Calculated properties

trigonal potassium thallium zinc fluoride (KTl3Zn2F8) (#164) by DFT-r2SCAN → volume 18.8 Å³/atom
rhombohedral Na3PO4·3H2O (#146) by DFT-r2SCAN → volume 8.9 Å³/atom
monoclinic C5H6O6U (#14) by r2SCAN+rVV10 → volume 10.4 Å³/atom; vs measured: volume 11.03 Å³/atom (298 K, diffraction)
monoclinic Ag5Au5Zn2 intermetallic (#12) by DFT-r2SCAN → volume 16.9 Å³/atom
tetragonal Sc2O2Te (#139) by DFT-r2SCAN → volume 16.2 Å³/atom
orthorhombic CoPt3 intermetallic (#25) by DFT-r2SCAN → volume 14.6 Å³/atom; vs measured: CoPt3 (Pm-3m): volume 14.06 Å³/atom (diffraction)
monoclinic copper magnesium scandium sulfide (CuMgScS3) (#11) by DFT-r2SCAN → volume 17.9 Å³/atom
tetragonal Nb14VSn intermetallic (#123) by DFT-r2SCAN → volume 18.0 Å³/atom
tetragonal Ti2CuBi3 intermetallic (#115) by DFT-r2SCAN → volume 21.7 Å³/atom
monoclinic lanthanum nickel rhodium oxide (La2NiRhO6) (#14) by r2SCAN+U → volume 12.3 Å³/atom
monoclinic TlAuCl2F2 (#15) by r2SCAN+rVV10 → volume 22.4 Å³/atom
InGeAsS (P3m1) by r2SCAN+rVV10 → volume 25.2 Å³/atom
tetragonal strontium bismuth arsenide (Sr4BiAs2) (#122) by r2SCAN+rVV10 → volume 32.1 Å³/atom
tetragonal FeRh2Zn intermetallic (#123) by DFT-r2SCAN → volume 13.3 Å³/atom
tetragonal CaEu2AsBr3 (#123) by r2SCAN+rVV10 → volume 31.3 Å³/atom
orthorhombic TiIn intermetallic (#62) by DFT-r2SCAN → volume 19.6 Å³/atom
cubic rubidium yttrium neptunium oxide (Rb4YNp3O12) (#229) by DFT-r2SCAN → volume 15.9 Å³/atom
hexagonal LaCo4Ga intermetallic (#191) by DFT-r2SCAN → volume 15.3 Å³/atom
rhombohedral Sr2Pd5Au12 intermetallic (#166) by DFT-r2SCAN → volume 19.1 Å³/atom
Sc6Ru5Al7 (P63/mcm) by DFT-r2SCAN → volume 16.7 Å³/atom
orthorhombic magnesium cobalt tin oxide (MgCoSnO4) (#74) by r2SCAN+U → volume 11.7 Å³/atom
CsMn2PuCl8 (R-3) by r2SCAN+U+rVV10 → volume 28.7 Å³/atom
K3Rh2IrSe6 (C2/m) by DFT-r2SCAN → volume 22.9 Å³/atom
triclinic rubidium sodium manganese sulfide (RbNaMnS3) (#2) by r2SCAN+rVV10 → volume 23.4 Å³/atom
orthorhombic calcium lanthanum silicide (CaLaSi2) (#26) by DFT-r2SCAN → volume 24.8 Å³/atom
cubic strontium palladium silicide (Sr3Pd20Si6) (#225) by DFT-r2SCAN → volume 16.2 Å³/atom
AcRe2O8Br (C2/m) by DFT-r2SCAN → volume 22.4 Å³/atom
hexagonal magnesium nickel silicide (Mg2Ni12Si7) (#174) by DFT-r2SCAN → volume 12.1 Å³/atom
RaB2C2 (I4/mcm) by DFT-r2SCAN → volume 14.0 Å³/atom
orthorhombic francium cerium copper selenide (FrCe2CuSe4) (#63) by r2SCAN+rVV10 → volume 29.7 Å³/atom
monoclinic palladium copper phosphide (Pd8CuP2) (#12) by DFT-r2SCAN → volume 14.6 Å³/atom
tetragonal copper indium aluminum selenide (CuIn4AlSe8) (#111) by r2SCAN+rVV10 → volume 26.8 Å³/atom